| Compound | Space group | measured | Functional | Remark | Volume scaling exponent of the magnetic moment | Bulk modulus B [GPa] |
|---|---|---|---|---|---|---|
| V3Sc2Si4 | P21/c, No. 14 | - | r²SCAN | - | 20.8 | 137 |
| Hf3CoRhCuAl3 | P-6 | - | r²SCAN | - | 2.79 | 154 |
| RhCoY4 | C2/c, No. 15 | - | r²SCAN | - | 1.71 | 56.4 |
| Bi5MnNd3 | P63/mcm, No. 193 | - | r2SCAN+rVV10 | 4f moments left out | 0.44 | 59.3 |
| V3Zr3C | Fd-3m, No. 227 | - | r²SCAN | - | 5.94 | 123 |
| Mn13Y10C18 | I-43m, No. 217 | - | r²SCAN | - | 2.47 | 140 |
| hexagonal FeGe | P6/mmm | bulk modulus 135 GPa (hexagonal kagome parent cell, single crystal, high-pressure single-crystal XRD) | r²SCAN | - | 1.40 | 115 |
| Co9ZrSc2 | R-3m, No. 166 | - | r²SCAN | - | 1.10 | 148 |
| Al12CoMn | Amm2, No. 38 | - | r²SCAN | - | 7.59 | 106 |
| AlFeO4 | I41md, No. 109 | - | r2SCAN+U | - | 1.40 | 179 |
| BiCo6La12 | Im-3, No. 204 | - | r²SCAN | - | 3.73 | 38.1 |
| Y5Zr4Co4 | I4/m | - | r²SCAN | - | 1.74 | 71.3 |